With r2SCAN+rVV10, we obtain for InLaSe (P4/nmm) a modulus of rigidity of 17 GPa and a Young's modulus of 45 GPa.

With DFT-r2SCAN, we obtain for Ba3Ge4Se (Pnma) a net spin moment of 0.00 μB/atom.

With PBEsol ΔSCF, scaled to measurement, we obtain for y-YDS a predicted lowest Ce³⁺ 4f → 5d excitation energy of 3.84 eV.

Calculations on Zr5CSb3(10-10) (P63/mcm) with the study of adsorption in HSE06 (starting from r2SCAN's structures) yield an adsorption energy E_ads of H at the HSE06 level of -0.98 eV.

With r2SCAN+U+rVV10, we obtain for the (001) surface of TiNbV2O9F (P4/n) a surface energy of 0.39 J/m2.

With DFT-r2SCAN, we obtain for Sn2Zr2HfN2 (R-3m) a net spin moment of 0.00 μB/atom.

With r2SCAN+rVV10, we obtain for Be2Hg16GdLiSe20 (P-4) an E_form of -0.42 eV atom⁻¹.

Calculations on Mg2Hf3N (R3m) with DFT-r2SCAN yield an E_form of -0.61 eV atom⁻¹.

Calculations on lithium selenogallate (Pna21) with an optimally tuned hybrid (PBE-based, with a spin-orbit correction) yield a calculated Eg,dir − Eg,fund (OT hybrid functional) of 0.00 eV.

With DFT-r2SCAN, we obtain for the (11-26) surface of GaAl2GeSiAs3 (R3m) (remark: may be polar) a surface energy of 1.03 J/m2.

With DFT-r2SCAN, we obtain for thortveitite-type scandium pyrosilicate an electron self-trapping energy of 0.48 eV, a separation between the self-trapped electron level and the bottom of the conduction band of 1.46 eV and a depth of the self-trapped electron level on Sc of 1.46 eV.

Calculations on strontium zincate (P3121) with DFT-r2SCAN yield an E_form of -2.30 eV atom⁻¹.

Calculations on Bi7Li6Te14(0001) (P-3m1) with r2SCAN+rVV10 yield a surface energy of 0.18 J/m2.

Calculations on helium in an interstitial position (He_{i}) in W2Zr5Y4C8 (C2/m) with DFT-r2SCAN yield a binding energy of an extra helium atom to the host lattice of -0.67 eV, a relaxation volume of one He interstitial of 2.3 Å3 and a change in total magnetization of the cell upon insertion of one He atom of 0.00 Bohr magnetons.

With DFT-r2SCAN, we obtain for MgZnWO5 (C2/c) a net spin moment of 0.00 μB/atom.

With DFT-r2SCAN, we obtain for Zn3AsTe2 (Cc) a density of 5.58 g cm⁻³, a decomposition energy ΔEd (compound minus competing phases) of 100 meV/atom, an atomization energy per atom of 2.32 eV atom⁻¹ and a density of states at the Fermi level of 0.41 per eV per atom.

Calculations on TiSi2O6 (P43212) with DFT-r2SCAN yield a bulk modulus B of 7 GPa.

With a learned potential, on a structure that the potential relaxed and DFT didn't, we obtain for Hf3La4O12 (P21/c) a V_MLIP (MLIP-relaxed geometry, not DFT-relaxed) of 14.52 Å³/atom, a MLIP formation energy (MLIP-relaxed structure, no DFT relaxation) of -3.802 eV atom⁻¹ and a machine-learned force field energy above the hull of competing phases (MLFF-optimised geometry, not optimised by DFT) of 115 meV/atom.

Calculations on Ba6Sr4V6O25 (P1) with DFT-r2SCAN yield a net spin moment of 0.00 μB/atom.

With r2SCAN+rVV10, we obtain for Ge2TeSe(11-20) (R3m) a surface energy of 0.46 J/m2.

Calculations on AlOsRu6Ti6(20-1) (C2/m) with DFT-r2SCAN yield a surface energy of 2.93 J/m2.

Calculations on Tc3CO(0001) (P-3m1) with DFT-PBEsol yield a work function of 6.76 eV.

Calculations on barium fluorogermanate (R-3m) with PBE0 yield a net spin moment of 0.00 μB/atom.

Calculations on a neutral oxygen vacancy defect (Vac_{O}) in DySr2SbO6 (P21/c) with DFT-r2SCAN (remark: 4f moments left out) yield a change in total cell magnetization due to one vacancy of 0.00 Bohr magnetons.

With DFT-HSE06, we obtain for Pt5Ta4Ge5 (I-4) a calculated bandgap of 1.67 eV.

Calculations on NaAg16Hg6RuSi8O32 (C2) with DFT-HSE06 yield a calculated smallest direct gap of 1.49 eV.

With RPBE, we obtain for Sn4Ag3Mn(10-10) (P-3m1) a RPBE Ead(CO) of -0.59 eV.

Calculations on Ni2TiSi2 (I4/mmm) with DFT-r2SCAN yield a density of 5.78 g cm⁻³, a decomposition energy ΔEd (compound minus competing phases) of 75 meV/atom, an atomization energy per atom of 5.31 eV atom⁻¹ and a density of states at the Fermi level of 0.71 per eV per atom.

With rev-vdW-DF2, we obtain for BiPt2Sb (P-6m2) a density of 13.45 g cm⁻³, a decomposition energy ΔEd (compound minus competing phases) of 18 meV/atom and a density of states at the Fermi level of 0.50 per eV per atom.

With DFT-r2SCAN, we obtain for Sc30Si19 (P-31m) a net spin moment of 0.00 μB/atom.

Calculations on thallium monosulfide (C2/c) with r2SCAN+rVV10 yield a V/N of 27.2 Å³/atom. In experiments on TlS (I4/mcm), the volume is 25.76 Å³/atom (diffraction).

Calculations on IrNiGe2 (Pmc21) with DFT-r2SCAN yield a net spin moment of 0.00 μB/atom.